Crystal  Symmetry  System  Functional  Mean atomic volume [Å3/atom]  observed
Mg₃S₂Se  Cm, monoclinic  -  r²SCAN  24  -
F₂HSb  P4/mmm, tetragonal  -  LDA  19  -
AsIn  Immm, orthorhombic  -  PBE  24  AsIn (F-43m): volume 27.79 Å³/atom (diffraction)
AlLaNi  P-62m, hexagonal  -  PET-OMat-S (machine-learned potential)  20  -
Bi₂O₆PbSn  P4/mmm, tetragonal  -  PBE  17  -
CrPt2CoO4  P-1  +2.4% biaxial strain in the (010) plane  PBEsol  11  -
CNNbZr  R3m, rhombohedral  at 10 GPa  PBE  11  -
CoGeMg₂O₄  R3m, rhombohedral  -  PBE  11  -
Co₄FeMg₁₈Ni₃  Cm, monoclinic  -  PBE  18  -
HfN₅Ti₂Zr₂  R3m, rhombohedral  +0.8% biaxial strain in the (0001) plane  PBEsol  11  -
Co3V4Sn4  P3m1  -  SevenNet-0 (machine-learned potential)  16  -
Ni₃Pb₂S₂  R-3m, rhombohedral  +2% biaxial strain in the (0001) plane  r²SCAN  18  unstrained Ni3Pb2S2 (R-3m): volume 17.51 Å³/atom (diffraction)
Al₆NbTi  C2/m, monoclinic  at 8 GPa  PBEsol  15  -
PbS₂Sn  R-3m, rhombohedral  -  PET-MAD-S 1.6 (machine-learned potential)  26  -
AlCsO₂  Fd-3m, cubic  -  MACE-MPA-0 (machine-learned potential)  17  volume 16.60 Å³/atom (diffraction)
rock-salt LaS  Fm-3m  -  PBE  25  volume 24.24 Å³/atom (diffraction)
Y4Sb2Se3  P-43m  -  PBE  36  -
ZnTe  F-43m  -  PBEsol  28  volume 28.22 Å³/atom (diffraction)
AsCuNa  P6₃/mmc, hexagonal  -  SevenNet-l3i5 (machine-learned potential)  21  -
AlAuMn₂  Pmmm, orthorhombic  +1.5% biaxial strain in the (001) plane  PBEsol  14  -
NbW  Cmmm, orthorhombic  -  r²SCAN  17  -
Mg₅O₆Zn  C2/m, monoclinic  -  PBEsol  9  -
Co₄Cr₃CuO₁₂  Im-3, cubic  -  PBE+U  9  -
C₃Hf₃PtSn  P3m1, trigonal  at 6 GPa  PET-OMAD-S (machine-learned potential)  17  -